At the r2SCAN meta-GGA level, a two-dimensional crystal of MoTe2 (molybdenum telluride) (remark: without LO-TO splitting) shows a highest phonon wavenumber at q = 0 (without LO–TO splitting) of 293 cm-1.

According to GGA-PBE, K2TaNbO6 (potassium tantalum niobium oxide) (P4mm) (+1.6% biaxial strain in the (001) plane) has a computed band gap E_g of 1.5 eV. As measured, unstrained KTa0.5Nb0.5O3 (alloy) has a band gap of 3.6 eV.

At the r2SCAN meta-GGA level, WIrO6 (tungsten iridium oxide) (P4/mmm) shows a density of electronic states g(E) within roughly 0.2 eV on either side of the Fermi level of 0.393 states/eV per atom.

At the GGA-PBE level, příbramite (CuSbSe2) (-1% biaxial strain in the (010) plane) shows an E(ε) − E(0) of 1.180 meV per atom and an average of the two in-plane principal stresses (tension taken as positive) of -0.739 GPa.

At the GGA-PBE level, the Ru-Ni compound RuNi2 (Amm2) shows a density of electronic states g(E) within roughly 0.2 eV on either side of the Fermi level of 1.479 states/eV per atom.

At the r2SCAN meta-GGA level, SiO2 (C2/c) shows a computed minimum direct energy gap of 6.419 eV. When SiO2 (P42/mnm) is measured, the optical gap is 8.75 eV (single crystal, 290 K, optical absorption threshold).

At the PET-OMat-S (machine-learned potential) level, ZrVC2 (zirconium vanadium carbide) (C2/m) shows a bulk modulus of 235 GPa.

According to DFT-LDA, KNbS3 (potassium niobium sulfide) (R3m) has a cell volume per atom of 22 A^3/atom.